First-principles data

orthorhombic Hf₂Si₂AsTe (Pmna, orthorhombic) by DFT-r2SCAN -> ρ 8.92 g cm⁻³, cohesive energy per atom 5.27 eV per atom, density of states at the Fermi energy 0.316 per eV per atom
orthorhombic NbSbO₄ (Pnna, orthorhombic) by DFT-r2SCAN -> G-modulus 33 GPa, elastic modulus 89 GPa
tetragonal BaMgPF (P4/nmm, tetragonal) by DFT-r2SCAN -> G-modulus 31 GPa, elastic modulus 78 GPa
rhombohedral sodium copper molybdenum oxide (Na₁₅CuMo₈O₃₂) (R3̄m, rhombohedral) by DFT-r2SCAN -> V/N 13.1 Å³ per atom
monoclinic NaSbO₃ (C2/m, monoclinic), nonmagnetic calculation by DFT-r2SCAN -> ΔHf -1.76 eV per atom
orthorhombic tantalum vanadium beryllium silicide (Ta₃V₂BeSi₃) (Pnma, orthorhombic) by DFT-r2SCAN -> magnetic moment per atom 0.00 μB/atom
hexagonal barium nickel phosphide (BaNiP) (P6₃/mmc, hexagonal) by DFT-r2SCAN -> G-modulus 36 GPa, elastic modulus 93 GPa
Cu2Au5 (C2/c), (010) surface by DFT-r2SCAN (remark: perhaps lowered by a distortion) -> surface formation energy 0.95 J/m^2
AlGeTe (P3m1) by r²SCAN+rVV10 -> magnetic moment per atom 0.00 μB/atom
monoclinic Sr₃TeO₆ (P2₁/c, monoclinic) by r²SCANh -> calculated E_gap 5.08 eV
CdBe4Te5 (P-4m2) by r²SCAN+rVV10 -> magnetic moment per atom 0.00 μB/atom
monoclinic rubidium titanium oxide (Rb₄TiO₄) (C2/c, monoclinic) by DFT-HSE06 -> V/N 22.0 Å³ per atom
triclinic lithium aluminum niobium oxide (Li₇AlNb₂O₁₀) (P1̄, triclinic) by DFT-r2SCAN -> energy of the self-trapped electron level below the conduction band edge 1.92 eV, stabilization energy due to electron self-trapping 0.80 eV, E_CBM − E_level for an electron self-trapped on niobium 1.92 eV
Ti3Os2SnO (Fd-3m), (100) surface by DFT-r2SCAN -> surface formation energy 1.82 J/m^2
Cu2Sc2O5 (Pna21), (110) surface by the study of adsorption in HSE06+D4 (starting from r²SCAN's structures) -> ΔE_ads(OH) at the HSE06-D4 level 0.37 eV
tetragonal Ti₂NbOs₂Au₂ intermetallic (I4/mmm, tetragonal) by DFT-r2SCAN -> ΔHf -0.41 eV per atom
monoclinic ordered Zr₀.₅Ti₀.₅Te₂ (P2/m, monoclinic) by r²SCAN+rVV10 -> G-modulus 20 GPa, elastic modulus 49 GPa
triclinic ordered NiGe₀.₁₂₅Si₀.₈₇₅ (P1̄, triclinic), (100) facet, nonmagnetic calculation by DFT-r2SCAN -> surface formation energy 1.83 J/m^2
tetragonal Pb₁₅GdPS₁₅ (I4mm, tetragonal) by r²SCAN+rVV10 -> ΔHf -0.75 eV per atom
TbIr2Si2 (P4/nmm), (111) surface by DFT-r2SCAN -> surface formation energy 1.86 J/m^2
tetragonal Ta₂Ni₅Pd intermetallic (P4/mmm, tetragonal) by DFT-PBEsol -> bulk modulus 243 GPa
hexagonal calcium oxide (CaO) (P6₃/mmc, hexagonal) by HSEsol -> V/N 16.0 Å³ per atom [experimental value: CaO (Fm-3m): volume 13.95 Å³/atom (298 K, diffraction)]
Mg27Cd8PoTe36 (Pm) by HSEsol -> ΔHf -0.86 eV per atom
Mg4TeSe3 (R3m) by DFT-HSE06 -> calculated E_gap 2.46 eV